Relaxed structures from a DFT study of Na on Bi's site in Bi2Se3 (R-3m)

They can include metastable forms and reference structures, such as a clean host or a free molecule. Learned potentials proposed many of the starting structures, and made any amorphous part.

A periodic cell (Bi19NaSe30, charge -2), relaxed in r2SCAN+rVV10:
50
Lattice="-10.3616 3.5894 0 -4.1447 -4.7858 -9.76 -6.217 -5.9823 9.76" pbc="T T T"
Bi -12.455 -2.408 -7.863
Bi -8.297 -2.359 -7.845
Se -14.516 -3.598 -6.282
Se -10.364 -3.555 -6.301
Se -6.226 -3.559 -6.303
Se -12.46 -0.014 -6.305
Se -16.583 -4.781 -3.489
Se -12.442 -4.783 -3.481
Se -8.295 -4.775 -3.461
Se -14.524 -1.197 -3.476
Se -10.381 -1.213 -3.463
Se -6.218 -1.223 -3.469
Bi -18.669 -6 -1.942
Bi -10.368 -5.972 -1.936
Bi -6.208 -5.976 -1.903
Bi -14.523 -5.946 -1.906
Bi -12.435 -2.383 -1.893
Bi -8.257 -2.401 -1.872
Bi -4.146 -2.403 -1.894
Bi -10.4 1.16 -1.895
Se -16.588 -7.195 -0.028
Se -12.441 -7.193 -0.031
Se -8.297 -7.178 -0.015
Se -14.527 -3.597 -0.027
Se -10.38 -3.591 -0.024
Se -6.228 -3.595 0
Se -12.435 -0.011 -0.004
Se -8.279 0.019 -0.043
Se -4.141 0.019 -0.009
Bi -10.375 -8.379 1.905
Na -14.504 -1.195 1.914
Bi -8.218 -4.831 1.975
Bi -16.582 -4.715 1.96
Bi -12.423 -4.707 1.961
Bi -10.39 -1.252 1.958
Bi -6.16 -1.233 1.953
Bi -2.136 -1.236 1.95
Se -10.375 -5.997 3.464
Se -6.261 -6.015 3.483
Se -14.507 -5.942 3.492
Se -12.358 -2.409 3.471
Se -8.244 -2.398 3.494
Se -4.138 -2.322 3.466
Se -8.325 -7.215 6.288
Se -14.521 -3.591 6.256
Se -10.345 -3.605 6.276
Se -6.216 -3.594 6.258
Bi -12.456 -4.772 7.813
Bi -8.308 -4.782 7.815
Se -16.559 -2.389 9.727

A periodic cell (Bi19NaSe30), relaxed in r2SCAN+rVV10:
50
Lattice="-10.3616 3.5894 0 -4.1447 -4.7858 -9.76 -6.217 -5.9823 9.76" pbc="T T T"
Bi -8.266 -2.477 -7.85
Bi -12.413 -2.31 -7.79
Se -10.351 -3.559 -6.273
Se -6.175 -3.562 -6.27
Se -12.404 0.081 -6.273
Se -14.476 -3.553 -6.244
Se -16.592 -4.802 -3.497
Se -12.424 -4.805 -3.482
Se -8.3 -4.778 -3.487
Se -14.489 -1.228 -3.51
Se -10.401 -1.19 -3.49
Se -6.228 -1.194 -3.49
Bi -12.461 -2.353 -1.977
Bi -4.143 -2.37 -1.971
Bi -18.657 -5.995 -1.885
Bi -10.361 -6.022 -1.945
Bi -6.232 -5.998 -1.93
Bi -14.523 -5.928 -1.919
Bi -8.281 -2.411 -1.944
Bi -10.425 1.181 -1.88
Se -14.513 -3.622 -0.066
Se -6.266 -3.541 -0.086
Se -10.363 -10.731 -0.013
Se -16.57 -7.177 0.024
Se -12.428 -7.182 -0.022
Se -8.248 -7.159 0.015
Se -4.089 -0.075 -0.004
Se -12.421 -0.001 -0.036
Se -10.285 -3.644 0.113
Se -8.45 -0.038 0.126
Na -14.544 -0.942 1.529
Bi -8.361 -4.671 1.839
Bi -10.345 -8.334 1.919
Bi -16.462 -4.765 1.934
Bi -10.342 -1.04 1.876
Bi -12.579 -4.811 1.953
Bi -6.128 -1.221 1.993
Bi -2.116 -1.208 1.987
Se -10.378 -5.905 3.443
Se -8.312 -2.343 3.449
Se -14.517 -6.132 3.476
Se -13.302 -2.528 3.52
Se -4.132 -2.333 3.473
Se -15.71 -2.519 3.566
Se -8.262 -7.161 6.223
Se -10.436 -3.628 6.259
Se -6.213 -3.625 6.251
Se -14.467 -3.666 6.448
Bi -8.287 -4.789 7.811
Bi -12.375 -4.781 7.866

A periodic cell (Bi19NaSe30, charge +2), relaxed in r2SCAN+rVV10:
50
Lattice="-10.3616 3.5894 0 -4.1447 -4.7858 -9.76 -6.217 -5.9823 9.76" pbc="T T T"
Bi -8.268 -2.483 -7.796
Bi -12.358 -2.334 -7.813
Se -10.34 -3.587 -6.252
Se -6.166 -3.575 -6.251
Se -14.443 -3.542 -6.257
Se -12.381 0.037 -6.277
Se -16.538 -4.768 -3.484
Se -12.422 -4.8 -3.504
Se -8.281 -4.798 -3.515
Se -14.49 -1.227 -3.536
Se -10.426 -1.204 -3.525
Se -6.185 -1.199 -3.527
Bi -10.329 -5.966 -1.973
Bi -12.48 -2.395 -2.004
Bi -8.263 -2.408 -1.993
Bi -4.179 -2.412 -1.978
Bi -6.198 -5.967 -1.926
Bi -14.504 -5.902 -1.906
Bi -10.52 1.093 -1.912
Bi -18.615 -5.866 -1.847
Se -6.268 -3.525 -0.098
Se -12.358 0.048 -0.097
Se -4.112 -0.019 -0.068
Se -16.561 -7.217 -0.023
Se -8.242 -7.153 0.019
Se -20.678 -7.146 -0.047
Se -14.474 -3.573 -0.015
Se -12.413 -7.047 0.115
Se -10.284 -3.612 0.083
Se -8.386 -0.04 0.076
Na -14.598 -1.017 1.524
Bi -8.39 -4.647 1.813
Bi -10.316 -8.389 1.929
Bi -12.516 -4.92 1.935
Bi -16.506 -4.849 1.886
Bi -10.191 -1.038 1.856
Bi -6.064 -1.237 1.984
Bi -2.033 -1.199 2.007
Se -10.345 -5.941 3.429
Se -4.05 -2.407 3.42
Se -8.269 -2.326 3.449
Se -14.51 -6.108 3.484
Se -16.277 -2.482 3.497
Se -14.045 -2.583 4.181
Se -8.295 -7.148 6.241
Se -6.181 -3.582 6.245
Se -14.386 -3.557 6.316
Se -10.337 -3.596 6.254
Bi -8.194 -4.814 7.787
Bi -12.198 -4.826 7.854

A periodic cell (Bi19NaSe30, charge +1, atomic moments summing to 0.6 μB), relaxed in r2SCAN+rVV10:
50
Lattice="-10.3616 3.5894 0 -4.1447 -4.7858 -9.76 -6.217 -5.9823 9.76" pbc="T T T"
Bi -8.266 -2.483 -7.84
Bi -12.384 -2.315 -7.804
Se -10.344 -3.569 -6.27
Se -6.174 -3.561 -6.265
Se -14.444 -3.539 -6.254
Se -12.4 0.069 -6.278
Se -16.562 -4.78 -3.504
Se -12.418 -4.794 -3.499
Se -8.291 -4.784 -3.501
Se -14.485 -1.216 -3.524
Se -10.4 -1.188 -3.504
Se -6.202 -1.201 -3.511
Bi -10.353 -5.986 -1.955
Bi -12.467 -2.366 -1.993
Bi -8.268 -2.41 -1.966
Bi -4.153 -2.38 -1.964
Bi -6.213 -5.973 -1.935
Bi -18.63 -5.944 -1.904
Bi -14.51 -5.905 -1.92
Bi -10.431 1.157 -1.912
Se -6.264 -3.539 -0.09
Se -12.359 0.031 -0.068
Se -10.341 -10.727 -0.039
Se -16.563 -7.198 -0.017
Se -8.248 -7.169 -0.002
Se -14.49 -3.583 -0.038
Se -4.094 -0.052 -0.028
Se -12.425 -7.085 0.054
Se -10.292 -3.624 0.098
Se -8.404 -0.036 0.102
Na -14.539 -0.959 1.518
Bi -8.379 -4.661 1.818
Bi -10.35 -8.346 1.918
Bi -16.518 -4.82 1.888
Bi -10.233 -1.037 1.872
Bi -12.594 -4.843 1.968
Bi -6.08 -1.232 1.987
Bi -2.066 -1.193 1.98
Se -10.375 -5.918 3.432
Se -4.078 -2.363 3.447
Se -14.541 -6.134 3.474
Se -16.065 -2.498 3.523
Se -8.274 -2.347 3.453
Se -13.731 -2.575 3.792
Se -8.268 -7.142 6.244
Se -10.391 -3.596 6.248
Se -6.206 -3.595 6.246
Se -14.41 -3.64 6.36
Bi -12.311 -4.789 7.834
Bi -8.243 -4.787 7.809

A periodic cell (Bi37NaSe57, charge -2), relaxed in r2SCAN+rVV10:
95
Lattice="-4.1447 9.5717 -9.76 -14.5063 3.5894 0 -4.1447 11.9646 9.76" pbc="T T T"
Se -18.645 13.153 -9.748
Bi -16.584 11.962 -7.823
Bi -12.428 11.978 -7.818
Bi -8.289 11.996 -7.823
Se -4.148 7.175 -6.268
Se -14.506 10.779 -6.259
Se -10.356 10.781 -6.267
Se -6.223 10.776 -6.269
Se -12.448 14.349 -6.257
Se -16.592 14.352 -6.263
Se -8.287 14.382 -6.237
Se -10.354 5.986 -3.465
Se -6.21 5.991 -3.451
Se -12.432 9.579 -3.463
Se -8.277 9.572 -3.451
Se -10.364 13.161 -3.465
Se -6.203 13.153 -3.45
Se -12.453 16.74 -3.454
Se -8.274 16.752 -3.481
Se -16.579 9.587 -3.446
Se -4.145 9.576 -3.441
Se -14.525 13.166 -3.444
Se -16.583 16.738 -3.438
Bi -12.435 4.789 -1.92
Bi -8.273 4.788 -1.907
Bi -4.138 4.83 -1.864
Bi -14.51 8.381 -1.9
Bi -10.352 8.39 -1.907
Bi -6.196 8.387 -1.86
Bi -16.578 11.98 -1.859
Bi -12.415 11.975 -1.901
Bi -8.253 11.951 -1.868
Bi -18.642 15.541 -1.856
Bi -14.527 15.534 -1.86
Bi -10.371 15.535 -1.913
Bi -6.223 15.549 -1.915
Bi -16.567 19.137 -1.898
Bi -12.44 19.114 -1.922
Bi -8.3 19.138 -1.932
Se -10.364 3.584 0.011
Se -6.221 3.567 -0.001
Se -2.067 3.571 0.001
Se -12.432 7.174 0.012
Se -8.299 7.166 0.015
Se -4.15 7.17 0.012
Se -14.502 10.771 0.024
Se -10.373 10.771 -0.001
Se -6.224 10.767 0.011
Se -16.58 14.355 0.028
Se -12.4 14.362 0.013
Se -8.288 14.373 -0.001
Se -18.648 17.954 0.029
Se -14.478 17.962 0.021
Se -10.358 17.952 0.02
Se -20.715 21.536 0.017
Se -16.577 21.534 0.019
Se -12.422 21.55 0.017
Bi -14.513 5.992 1.935
Na -4.134 9.574 1.896
Bi -10.337 13.137 1.938
Bi -12.457 16.725 1.934
Bi -8.286 16.731 1.932
Bi -14.511 20.334 1.937
Bi -10.367 20.335 1.931
Bi -10.36 5.978 1.955
Bi -6.207 6.064 1.999
Bi -8.211 9.532 1.998
Bi -12.415 9.566 1.952
Bi -16.574 9.653 1.999
Bi -14.567 13.118 1.996
Bi -6.146 13.116 2
Bi -16.645 16.705 1.997
Bi -18.648 20.341 1.954
Se -14.49 8.363 3.498
Se -10.369 8.36 3.504
Se -6.248 8.352 3.503
Se -16.524 11.939 3.51
Se -8.265 11.943 3.521
Se -12.399 11.955 3.497
Se -14.515 15.542 3.521
Se -10.356 15.539 3.491
Se -18.645 15.603 3.509
Se -6.22 15.568 3.503
Se -12.433 19.136 3.491
Se -16.567 19.163 3.503
Se -14.482 10.756 6.301
Se -10.36 10.751 6.292
Se -6.204 10.758 6.28
Se -16.571 14.356 6.284
Se -12.426 14.354 6.291
Se -8.286 14.355 6.296
Se -18.643 17.968 6.295
Bi -14.5 13.153 7.842
Bi -6.225 13.171 7.841
Bi -10.341 13.171 7.85

A periodic cell (Bi37NaSe57, charge +2), relaxed in r2SCAN+rVV10:
95
Lattice="-4.1447 9.5717 -9.76 -14.5063 3.5894 0 -4.1447 11.9646 9.76" pbc="T T T"
Bi -8.323 11.843 -7.801
Bi -16.561 11.964 -7.786
Bi -12.45 11.952 -7.826
Se -4.134 7.175 -6.252
Se -8.338 14.226 -6.267
Se -12.443 14.341 -6.273
Se -10.39 10.727 -6.249
Se -6.22 10.736 -6.233
Se -14.499 10.763 -6.236
Se -16.555 14.354 -6.219
Se -10.349 5.995 -3.484
Se -6.216 5.989 -3.478
Se -12.439 9.546 -3.489
Se -4.142 9.544 -3.487
Se -16.585 9.572 -3.463
Se -8.294 9.572 -3.478
Se -14.538 13.129 -3.484
Se -10.455 13.163 -3.492
Se -6.18 13.166 -3.472
Se -16.583 16.744 -3.513
Se -12.489 16.734 -3.476
Se -8.198 16.789 -3.356
Bi -12.53 11.923 -2.001
Bi -10.501 15.484 -1.954
Bi -16.5 19.159 -1.954
Bi -12.412 4.839 -1.91
Bi -8.276 4.775 -1.92
Bi -4.168 4.84 -1.914
Bi -14.506 8.385 -1.911
Bi -10.336 8.356 -1.927
Bi -6.231 8.389 -1.914
Bi -16.62 11.941 -1.88
Bi -8.259 11.992 -1.931
Bi -18.63 15.509 -1.947
Bi -14.604 15.556 -1.92
Bi -12.438 19.119 -1.91
Bi -20.507 19.06 -1.8
Bi -8.246 19.302 -1.782
Se -6.294 10.826 -0.076
Se -6.223 3.533 -0.013
Se -14.496 3.633 0.041
Se -10.359 3.597 0.016
Se -12.444 7.194 0.037
Se -8.282 7.185 0.027
Se -4.152 7.182 0.035
Se -14.51 10.783 0.044
Se -12.454 14.343 0.042
Se -16.558 14.357 0.003
Se -8.34 14.387 -0.029
Se -18.616 17.946 -0.015
Se -10.373 17.919 0.003
Se -14.478 17.95 -0.034
Se -20.71 21.539 0.022
Se -16.566 21.516 -0.001
Se -12.423 21.512 -0.01
Se -10.318 10.761 0.09
Se -2.074 3.719 0.155
Na -4.273 9.725 1.562
Bi -8.407 9.687 1.798
Bi -14.345 13.259 1.804
Bi -6.216 5.868 1.896
Bi -2.194 5.853 1.925
Bi -10.362 5.998 1.946
Bi -8.251 16.758 1.943
Bi -14.533 20.315 1.926
Bi -14.48 5.983 2.034
Bi -12.486 9.573 1.974
Bi -10.266 13.233 1.999
Bi -6.143 13.152 1.979
Bi -16.6 16.69 2.02
Bi -12.391 16.841 1.974
Bi -18.633 20.347 1.986
Bi -10.346 20.326 1.952
Se -6.065 8.236 3.529
Se -14.548 8.376 3.531
Se -10.349 8.414 3.469
Se -12.436 12.028 3.464
Se -8.262 11.974 3.505
Se -14.475 15.54 3.485
Se -18.638 15.554 3.453
Se -10.343 15.603 3.529
Se -6.206 15.566 3.512
Se -16.568 19.141 3.513
Se -12.429 19.169 3.524
Se -3.85 8.228 4.251
Se -10.335 10.756 6.24
Se -14.496 10.778 6.282
Se -6.172 10.816 6.301
Se -16.572 14.381 6.319
Se -12.426 14.36 6.28
Se -8.278 14.373 6.281
Se -18.646 17.978 6.296
Bi -10.337 13.149 7.82
Bi -6.234 13.155 7.784
Bi -14.478 13.182 7.855

A periodic cell (Bi19NaSe30, charge +2), relaxed in HSE06 with forces of up to 0.15 eV/Å left:
50
Lattice="-10.3616 3.5894 0 -4.1447 -4.7858 -9.76 -6.217 -5.9823 9.76" pbc="T T T"
Bi -8.275 -2.484 -7.808
Bi -12.355 -2.328 -7.831
Se -10.344 -3.581 -6.291
Se -6.167 -3.575 -6.294
Se -14.448 -3.522 -6.291
Se -12.374 0.026 -6.303
Se -16.538 -4.758 -3.453
Se -12.425 -4.797 -3.473
Se -8.276 -4.792 -3.479
Se -14.488 -1.226 -3.498
Se -10.435 -1.205 -3.493
Se -6.188 -1.207 -3.487
Bi -10.323 -5.959 -1.963
Bi -12.486 -2.389 -2.002
Bi -8.265 -2.411 -1.974
Bi -4.19 -2.402 -1.957
Bi -6.199 -5.97 -1.907
Bi -14.516 -5.893 -1.902
Bi -10.535 1.089 -1.902
Bi -18.62 -5.858 -1.84
Se -20.671 -7.136 -0.056
Se -6.274 -3.521 -0.099
Se -4.128 -0.011 -0.08
Se -12.345 0.061 -0.109
Se -16.566 -7.215 -0.031
Se -8.238 -7.159 0.014
Se -14.48 -3.589 -0.019
Se -12.409 -7.047 0.119
Se -10.274 -3.613 0.089
Se -8.398 -0.043 0.085
Na -14.589 -1.028 1.52
Bi -8.414 -4.64 1.795
Bi -10.303 -8.4 1.92
Bi -12.504 -4.961 1.909
Bi -16.501 -4.855 1.877
Bi -10.167 -1.027 1.856
Bi -6.06 -1.229 1.966
Bi -2.035 -1.191 1.986
Se -14.503 -6.115 3.448
Se -10.346 -5.954 3.4
Se -4.048 -2.378 3.389
Se -8.251 -2.322 3.415
Se -16.269 -2.521 3.497
Se -14.06 -2.614 4.195
Se -8.305 -7.149 6.279
Se -10.327 -3.61 6.295
Se -6.194 -3.572 6.286
Se -14.382 -3.526 6.314
Bi -8.191 -4.832 7.8
Bi -12.183 -4.814 7.85

A periodic cell (Bi19NaSe30, charge -2), relaxed in HSE06:
50
Lattice="-10.3616 3.5894 0 -4.1447 -4.7858 -9.76 -6.217 -5.9823 9.76" pbc="T T T"
Bi -12.451 -2.408 -7.877
Bi -8.293 -2.358 -7.862
Se -6.227 -3.56 -6.352
Se -12.46 -0.008 -6.357
Se -14.517 -3.599 -6.332
Se -10.356 -3.555 -6.35
Se -16.58 -4.781 -3.436
Se -12.443 -4.784 -3.43
Se -8.3 -4.783 -3.413
Se -14.526 -1.199 -3.424
Se -10.392 -1.21 -3.414
Se -6.222 -1.223 -3.419
Bi -18.674 -6.001 -1.925
Bi -10.372 -5.973 -1.917
Bi -6.209 -5.975 -1.885
Bi -14.522 -5.95 -1.891
Bi -12.438 -2.383 -1.877
Bi -8.264 -2.399 -1.862
Bi -4.147 -2.4 -1.883
Bi -10.395 1.166 -1.882
Se -16.587 -7.197 -0.031
Se -12.442 -7.196 -0.033
Se -8.297 -7.178 -0.014
Se -14.528 -3.607 -0.03
Se -10.385 -3.588 -0.026
Se -6.238 -3.59 -0.003
Se -12.421 -0.003 -0.013
Se -8.282 0.022 -0.048
Se -4.141 0.018 -0.009
Bi -10.376 -8.376 1.891
Bi -16.58 -4.717 1.942
Bi -12.415 -4.714 1.945
Bi -10.384 -1.255 1.947
Na -14.496 -1.2 1.897
Bi -6.16 -1.231 1.94
Bi -2.134 -1.235 1.934
Bi -8.22 -4.837 1.958
Se -10.372 -5.993 3.424
Se -6.281 -6.028 3.446
Se -14.504 -5.936 3.442
Se -12.331 -2.429 3.435
Se -8.24 -2.406 3.445
Se -4.138 -2.298 3.425
Se -8.324 -7.212 6.334
Se -14.513 -3.587 6.299
Se -10.353 -3.608 6.311
Se -6.221 -3.594 6.306
Bi -12.461 -4.768 7.833
Bi -8.317 -4.774 7.832
Se -16.556 -2.386 9.728

A periodic cell (Bi19NaSe30, charge -1, net moment 1 μB), relaxed in HSE06:
50
Lattice="-10.3616 3.5894 0 -4.1447 -4.7858 -9.76 -6.217 -5.9823 9.76" pbc="T T T"
Bi -12.463 -2.397 -7.879
Bi -8.303 -2.35 -7.865
Se -14.538 -3.587 -6.309
Se -10.378 -3.545 -6.333
Se -6.243 -3.543 -6.333
Se -12.471 -0.01 -6.343
Se -16.582 -4.769 -3.465
Se -12.447 -4.772 -3.455
Se -8.298 -4.788 -3.433
Se -14.527 -1.196 -3.436
Se -10.385 -1.222 -3.425
Se -6.198 -1.241 -3.437
Bi -18.659 -5.994 -1.945
Bi -10.369 -5.971 -1.935
Bi -6.202 -5.974 -1.886
Bi -14.515 -5.937 -1.907
Bi -12.434 -2.389 -1.878
Bi -8.25 -2.412 -1.869
Bi -4.143 -2.416 -1.876
Bi -10.393 1.152 -1.885
Se -16.608 -7.207 -0.047
Se -12.457 -7.206 -0.045
Se -8.311 -7.183 -0.02
Se -14.532 -3.621 -0.03
Se -10.374 -3.579 -0.021
Se -6.226 -3.581 0.007
Se -12.4 0.009 0.005
Se -8.271 0.026 -0.05
Se -4.144 0.023 -0.008
Bi -10.378 -8.37 1.891
Na -14.496 -1.206 1.932
Bi -2.141 -1.213 1.949
Bi -8.218 -4.837 1.967
Bi -16.584 -4.717 1.954
Bi -12.416 -4.715 1.953
Bi -10.389 -1.255 1.962
Bi -6.171 -1.222 1.952
Se -10.37 -5.995 3.433
Se -4.15 -2.284 3.449
Se -6.292 -6.045 3.465
Se -14.506 -5.934 3.455
Se -12.317 -2.434 3.465
Se -8.245 -2.403 3.475
Se -8.32 -7.228 6.319
Se -14.492 -3.591 6.279
Se -10.336 -3.616 6.291
Se -6.225 -3.587 6.276
Bi -12.448 -4.777 7.822
Bi -8.305 -4.786 7.813
Se -16.567 -2.39 9.72

A periodic cell (Bi19NaSe30), relaxed in HSE06:
50
Lattice="-10.3616 3.5894 0 -4.1447 -4.7858 -9.76 -6.217 -5.9823 9.76" pbc="T T T"
Bi -8.265 -2.476 -7.867
Bi -12.407 -2.301 -7.804
Se -10.346 -3.553 -6.316
Se -6.178 -3.559 -6.315
Se -14.469 -3.537 -6.278
Se -12.406 0.078 -6.306
Se -16.592 -4.793 -3.453
Se -8.297 -4.784 -3.451
Se -14.485 -1.231 -3.466
Se -10.408 -1.187 -3.453
Se -12.424 -4.802 -3.441
Se -6.228 -1.199 -3.445
Bi -12.465 -2.342 -1.97
Bi -18.661 -5.993 -1.869
Bi -10.363 -6.026 -1.931
Bi -6.239 -5.999 -1.909
Bi -14.527 -5.922 -1.911
Bi -8.277 -2.42 -1.938
Bi -4.149 -2.366 -1.945
Bi -10.423 1.188 -1.875
Se -14.519 -3.644 -0.07
Se -6.278 -3.538 -0.087
Se -10.356 -10.727 -0.017
Se -16.572 -7.176 0.015
Se -12.427 -7.183 -0.027
Se -8.246 -7.16 0.015
Se -4.089 -0.073 -0.007
Se -12.407 0.006 -0.038
Se -10.283 -3.643 0.116
Se -8.456 -0.038 0.123
Na -14.542 -0.957 1.514
Bi -8.397 -4.654 1.813
Bi -10.343 -8.334 1.903
Bi -16.453 -4.773 1.92
Bi -12.588 -4.822 1.943
Bi -10.306 -1.011 1.859
Bi -6.115 -1.217 1.976
Bi -2.12 -1.201 1.968
Se -14.516 -6.134 3.439
Se -10.386 -5.906 3.406
Se -8.294 -2.336 3.405
Se -4.128 -2.311 3.447
Se -15.701 -2.565 3.547
Se -13.319 -2.576 3.501
Se -8.278 -7.169 6.278
Se -10.433 -3.651 6.305
Se -6.22 -3.621 6.295
Se -14.463 -3.651 6.463
Bi -8.283 -4.793 7.832
Bi -12.378 -4.765 7.868

A periodic cell (Bi19NaSe30, charge +1, net moment 1 μB), relaxed in HSE06:
50
Lattice="-10.3616 3.5894 0 -4.1447 -4.7858 -9.76 -6.217 -5.9823 9.76" pbc="T T T"
Bi -8.271 -2.486 -7.852
Bi -12.382 -2.312 -7.819
Se -10.346 -3.562 -6.311
Se -6.173 -3.56 -6.311
Se -14.443 -3.524 -6.287
Se -12.394 0.059 -6.309
Se -16.562 -4.771 -3.463
Se -12.418 -4.792 -3.458
Se -8.286 -4.787 -3.465
Se -14.482 -1.215 -3.478
Se -10.409 -1.185 -3.471
Se -6.205 -1.203 -3.47
Bi -12.472 -2.355 -1.986
Bi -8.266 -2.416 -1.956
Bi -10.347 -5.986 -1.943
Bi -6.217 -5.976 -1.913
Bi -18.634 -5.943 -1.889
Bi -14.519 -5.898 -1.911
Bi -4.163 -2.37 -1.94
Bi -10.437 1.161 -1.907
Se -6.27 -3.534 -0.092
Se -12.346 0.045 -0.079
Se -10.335 -10.72 -0.046
Se -16.568 -7.196 -0.022
Se -8.241 -7.17 0
Se -14.492 -3.603 -0.04
Se -4.096 -0.047 -0.029
Se -12.421 -7.079 0.063
Se -10.281 -3.625 0.101
Se -8.415 -0.036 0.099
Na -14.536 -0.971 1.509
Bi -8.407 -4.648 1.796
Bi -10.338 -8.356 1.905
Bi -12.589 -4.885 1.939
Bi -16.511 -4.829 1.875
Bi -10.206 -1.014 1.859
Bi -6.072 -1.22 1.967
Bi -2.072 -1.187 1.958
Se -14.533 -6.134 3.436
Se -10.378 -5.927 3.393
Se -8.26 -2.336 3.408
Se -4.078 -2.334 3.417
Se -16.061 -2.534 3.505
Se -13.756 -2.63 3.787
Se -8.28 -7.139 6.289
Se -10.387 -3.616 6.297
Se -6.217 -3.592 6.292
Se -14.4 -3.617 6.371
Bi -12.312 -4.772 7.832
Bi -8.24 -4.803 7.828

A periodic cell (Bi19NaSe30, charge +2), relaxed in DD-RSH-CAM:
50
Lattice="-10.3616 3.5894 0 -4.1447 -4.7858 -9.76 -6.217 -5.9823 9.76" pbc="T T T"
Bi -8.269 -2.476 -7.802
Bi -12.359 -2.334 -7.824
Se -10.341 -3.581 -6.278
Se -6.167 -3.576 -6.276
Se -14.45 -3.529 -6.274
Se -12.373 0.03 -6.292
Se -16.541 -4.762 -3.463
Se -12.427 -4.8 -3.489
Se -8.279 -4.793 -3.491
Se -14.488 -1.228 -3.514
Se -10.432 -1.204 -3.505
Se -6.187 -1.205 -3.5
Bi -10.325 -5.962 -1.968
Bi -12.483 -2.391 -2.006
Bi -8.266 -2.409 -1.98
Bi -4.185 -2.404 -1.964
Bi -6.198 -5.968 -1.915
Bi -14.515 -5.899 -1.907
Bi -10.523 1.094 -1.904
Bi -18.62 -5.866 -1.843
Se -20.676 -7.138 -0.053
Se -6.273 -3.522 -0.101
Se -4.124 -0.012 -0.076
Se -12.345 0.058 -0.109
Se -16.566 -7.215 -0.026
Se -8.241 -7.159 0.014
Se -14.478 -3.583 -0.022
Se -12.408 -7.044 0.119
Se -10.276 -3.614 0.088
Se -8.397 -0.047 0.088
Na -14.588 -1.026 1.514
Bi -8.402 -4.645 1.803
Bi -10.307 -8.396 1.926
Bi -16.502 -4.851 1.88
Bi -12.507 -4.942 1.918
Bi -10.176 -1.035 1.861
Bi -6.066 -1.233 1.974
Bi -2.033 -1.193 1.994
Se -10.346 -5.947 3.409
Se -4.047 -2.395 3.396
Se -8.258 -2.325 3.431
Se -14.503 -6.105 3.462
Se -16.269 -2.5 3.493
Se -14.059 -2.6 4.19
Se -8.299 -7.149 6.269
Se -10.333 -3.613 6.286
Se -6.193 -3.578 6.272
Se -14.378 -3.538 6.31
Bi -8.193 -4.826 7.796
Bi -12.192 -4.817 7.852

A periodic cell (Bi19NaSe30, charge -2), relaxed in DD-RSH-CAM:
50
Lattice="-10.3616 3.5894 0 -4.1447 -4.7858 -9.76 -6.217 -5.9823 9.76" pbc="T T T"
Bi -12.451 -2.408 -7.872
Bi -8.293 -2.358 -7.857
Se -14.516 -3.598 -6.314
Se -10.355 -3.555 -6.335
Se -6.227 -3.56 -6.338
Se -12.458 -0.007 -6.342
Se -16.581 -4.783 -3.451
Se -12.444 -4.785 -3.446
Se -8.299 -4.783 -3.427
Se -14.526 -1.201 -3.44
Se -10.391 -1.211 -3.427
Se -6.222 -1.223 -3.433
Bi -18.674 -6.001 -1.931
Bi -14.523 -5.951 -1.896
Bi -10.372 -5.973 -1.923
Bi -6.209 -5.975 -1.891
Bi -12.438 -2.384 -1.882
Bi -8.264 -2.399 -1.866
Bi -4.147 -2.401 -1.888
Bi -10.395 1.167 -1.886
Se -16.588 -7.195 -0.03
Se -12.442 -7.194 -0.032
Se -8.296 -7.178 -0.012
Se -14.528 -3.603 -0.031
Se -10.385 -3.589 -0.025
Se -6.236 -3.591 -0.002
Se -12.425 -0.005 -0.012
Se -8.282 0.02 -0.047
Se -4.141 0.017 -0.008
Bi -10.376 -8.376 1.896
Bi -16.578 -4.717 1.948
Na -14.496 -1.199 1.901
Bi -6.161 -1.233 1.945
Bi -2.133 -1.237 1.939
Bi -8.219 -4.835 1.964
Bi -12.417 -4.714 1.95
Bi -10.385 -1.253 1.952
Se -10.372 -5.991 3.439
Se -12.338 -2.424 3.445
Se -4.137 -2.305 3.436
Se -6.273 -6.023 3.458
Se -14.504 -5.935 3.46
Se -8.242 -2.405 3.462
Se -8.324 -7.213 6.319
Se -14.515 -3.588 6.282
Se -10.352 -3.608 6.296
Se -6.221 -3.595 6.289
Bi -12.461 -4.768 7.827
Bi -8.316 -4.775 7.827
Se -16.558 -2.387 9.729

A periodic cell (Bi19NaSe30, charge -1, net moment 1 μB), relaxed in DD-RSH-CAM:
50
Lattice="-10.3616 3.5894 0 -4.1447 -4.7858 -9.76 -6.217 -5.9823 9.76" pbc="T T T"
Bi -12.463 -2.398 -7.873
Bi -8.303 -2.349 -7.86
Se -14.537 -3.586 -6.293
Se -10.377 -3.544 -6.319
Se -6.243 -3.542 -6.32
Se -12.47 -0.008 -6.33
Se -16.582 -4.77 -3.479
Se -12.448 -4.772 -3.47
Se -14.527 -1.199 -3.452
Se -8.298 -4.789 -3.447
Se -10.385 -1.223 -3.438
Se -6.198 -1.242 -3.449
Bi -18.66 -5.994 -1.95
Bi -10.369 -5.971 -1.941
Bi -6.202 -5.973 -1.892
Bi -14.516 -5.938 -1.913
Bi -12.434 -2.389 -1.883
Bi -8.251 -2.412 -1.874
Bi -4.143 -2.417 -1.881
Bi -10.392 1.152 -1.89
Se -16.608 -7.205 -0.046
Se -12.457 -7.205 -0.045
Se -8.311 -7.183 -0.02
Se -14.532 -3.618 -0.031
Se -10.374 -3.58 -0.019
Se -6.223 -3.583 0.007
Se -12.403 0.008 0.005
Se -8.27 0.024 -0.048
Se -4.144 0.022 -0.007
Bi -10.378 -8.369 1.896
Na -14.495 -1.206 1.936
Bi -8.217 -4.835 1.973
Bi -16.582 -4.716 1.959
Bi -12.418 -4.714 1.958
Bi -10.39 -1.253 1.968
Bi -6.171 -1.224 1.958
Bi -2.14 -1.215 1.955
Se -10.37 -5.993 3.447
Se -6.283 -6.04 3.476
Se -14.506 -5.932 3.471
Se -12.324 -2.43 3.476
Se -8.246 -2.403 3.489
Se -4.148 -2.292 3.459
Se -8.32 -7.23 6.305
Se -14.494 -3.592 6.265
Se -10.336 -3.616 6.278
Se -6.224 -3.588 6.261
Bi -12.449 -4.777 7.817
Bi -8.304 -4.787 7.808
Se -16.568 -2.391 9.721
